At the OFR2 level, rhombohedral Au1 Bi1 Te2 (space group R$\bar{3}$m, #166) shows an average volume per atom of 38.2 A^3/atom.
According to HSE06+D3, rhombohedral F1 Ga1 S1 (space group R3m, #160) (at a pressure of 2 GPa) has an average volume per atom of 18.3 A^3/atom.
At the r2SCAN level, trigonal C2 N3 Nb2 W3 (space group P3m1, #156) shows an average volume per atom of 10.6 A^3/atom.
According to PET-MAD-S 1.6 (machine-learned potential), trigonal Ag1 Al1 S2 (space group P3m1, #156) (+3% equibiaxial strain in (0001)) has an average volume per atom of 19.1 A^3/atom. As measured, unstrained Ag1 Al1 S2 (P3m1) has a volume of 18.14 Å³/atom (diffraction).
According to PBEsol, tetragonal Pb1 Se2 (space group I4/mcm, #140) (+1.5% uniaxial deformation along [100]) has an average volume per atom of 26.2 A^3/atom.
According to rVV10, monoclinic As1 S2 Sc3 Se4 (space group Cm, #8) has an average volume per atom of 23.4 A^3/atom.
According to vdW-DF3-opt1, In2PbGeI4Br2 (space group Cm) has an average volume per atom of 36.2 A^3/atom.
At the HSE12s level, hexagonal Pt5 W1 (space group P$\bar{6}$2m, #189) (at a pressure of 1.5 GPa) shows an average volume per atom of 14.9 A^3/atom.
According to optB88-vdW, orthorhombic Bi1 In2 O6 Sb1 (space group Pmn2$_{1}$, #31) has an average volume per atom of 14.3 A^3/atom.
According to PET-OMAD-S (machine-learned potential), monoclinic Cu1 Nb6 Ni2 Pt3 (space group C2/m, #12) (at a pressure of 20 GPa) has an average volume per atom of 13.8 A^3/atom.
According to r²SCAN+SOC, tetragonal C1 In2 Ru2 Y1 (space group P4/mmm, #123) has an average volume per atom of 17.6 A^3/atom.
According to PET-OMAD-S (machine-learned potential), orthorhombic Al1 In2 Sb3 (space group Imm2, #44) has an average volume per atom of 32.6 A^3/atom.
According to BEEF-vdW, monoclinic Ga2 Mg1 Se2 Te2 (space group C2, #5) (-1% equibiaxial strain in (100)) has an average volume per atom of 30.0 A^3/atom.
According to HISS, tetragonal Al1 Sc1 Zr1 (space group P4/nmm, #129) has an average volume per atom of 21.1 A^3/atom.
According to MACE-MPA-0 (machine-learned potential), orthorhombic Sn1 Ta1 Ti2 (space group Ama2, #40) has an average volume per atom of 18.1 A^3/atom.
At the LDA level, TiMo2Al2 (space group P4/mbm) shows an average volume per atom of 14.9 A^3/atom.
At the r2SCAN level, tetragonal F1 H3 K4 (space group I4/mmm, #139) shows an average volume per atom of 21.4 A^3/atom.
At the r2SCAN level, MgTe (space group R3m) (at 1.5 GPa) shows an average volume per atom of 32.5 A^3/atom. In experiments on MgTe (P63mc) at ambient pressure, the volume is 32.42 Å³/atom (diffraction).
At the PBEsol level, monoclinic Cd1 Hg1 Mn2 S3 Se1 (space group Pm, #6) (remark: not the ground state) shows an average volume per atom of 23.6 A^3/atom.
According to optB88-vdW, orthorhombic Nb1 Ru3 Ta1 (space group Cmcm, #63) has an average volume per atom of 15.9 A^3/atom.
At the PBEsol level, orthorhombic Cd2 S1 Se1 (space group Pmn2$_{1}$, #31) shows an average volume per atom of 26.3 A^3/atom.
At the r2SCAN level, orthorhombic Cd3 Cs2 Mg1 P4 Rb2 (space group Fmm2, #42) shows an average volume per atom of 28.8 A^3/atom.
According to r²SCAN+rVV10, orthorhombic Cr3 Ir2 Ni1 Zr6 (space group Cmmm, #65) has an average volume per atom of 17.2 A^3/atom.
At the PBEsol level, chalcopyrite ZnSiSb$_{2}$ (-0.5% equibiaxial strain in (100)) shows an average volume per atom of 26.9 A^3/atom.